Computed values

Sc11Pd4In9 (Cmmm, orthorhombic) / r²SCAN / volume: 20.9 Å³ per atom
Mn3Rh5 (Amm2, orthorhombic) / r²SCAN / volume: 13.8 Å³ per atom
MgAl2Br8 (C2/c) / r²SCAN+rVV10 / volume: 30.3 Å³ per atom
thallium(III) sulfide (Cmc2_1, orthorhombic) / r²SCAN+rVV10 / volume: 26.0 Å³ per atom
C15H11ClO (P-1, triclinic) / r²SCAN+rVV10 / volume: 9.8 Å³ per atom
Cs2NaMnF6 (C2/m, monoclinic) / r²SCAN+U / volume: 17.2 Å³ per atom
Rh5Be6Zn (Immm) / r²SCAN / volume: 10.6 Å³ per atom
Na2CaMnBr6 (R3, rhombohedral) / r²SCAN+U+rVV10 / volume: 28.5 Å³ per atom
HfGaAl2 (I4/mmm, tetragonal) / r²SCAN / volume: 17.0 Å³ per atom
CuC3N3H4Cl (P-1) / r²SCAN+rVV10 / volume: 10.7 Å³ per atom [lab value: volume = 11.39 Å³/atom (203 K, diffraction)]
HfAu4 (Pnma, orthorhombic) / r²SCAN / volume: 17.8 Å³ per atom
TaMnSi (Pnma) / r²SCAN / volume: 13.9 Å³ per atom
Au5Bi (Cmmm, orthorhombic) / r²SCAN / volume: 19.5 Å³ per atom
Na2CePmS4 (P2/m) / r²SCAN / volume: 24.5 Å³ per atom
C32H28CaO14PbS4 (C2/m, monoclinic) / r²SCAN+rVV10 / volume: 10.4 Å³ per atom
Y5AlSn2 (I4/mcm, tetragonal) / r²SCAN / volume: 28.5 Å³ per atom
SrCuVO4(OH) (P2_12_12_1, orthorhombic) / r²SCAN / volume: 11.9 Å³ per atom
Mg2Ir2In (P4/mbm, tetragonal) / r²SCAN / volume: 18.3 Å³ per atom
MgNb2Ni9 (P4/mmm, tetragonal) / r²SCAN / volume: 11.9 Å³ per atom
Ti4Ta2In3C3 (C2/c, monoclinic) / r²SCAN / volume: 15.2 Å³ per atom
Ba2Ag3In4Al (P-4m2, tetragonal) / r²SCAN / volume: 26.8 Å³ per atom
Ta2NbMo (Fm-3m, cubic) / r²SCAN / volume: 17.3 Å³ per atom
Ba3Al2Ge3 (Cmcm) / r²SCAN / volume: 29.0 Å³ per atom
Ba2Rh3Sn5 (Ibam) / r²SCAN / volume: 24.4 Å³ per atom
BaZnGe (P6_3/mmc, hexagonal) / r²SCAN / volume: 27.6 Å³ per atom
CaMg5(CO3)(PO4)3(OH) (P-1, triclinic) / r²SCAN+rVV10 / volume: 10.5 Å³ per atom [lab value: volume = 10.72 Å³/atom (diffraction)]
Ca5ZnIn4 (P4/mmm) / r²SCAN / volume: 27.5 Å³ per atom
RbLiOs2O8 (C2/m, monoclinic) / r²SCAN / volume: 16.9 Å³ per atom
Ca2NiC2 (C2/c, monoclinic) / r²SCAN / volume: 17.1 Å³ per atom
Ca7IrN6 (Ibam) / r²SCAN / volume: 16.0 Å³ per atom
Ca2PbSe3 (Immm, orthorhombic) / r²SCAN+rVV10 / volume: 27.0 Å³ per atom
SrZn2P2 (P-3m1, trigonal) / r²SCAN / volume: 20.5 Å³ per atom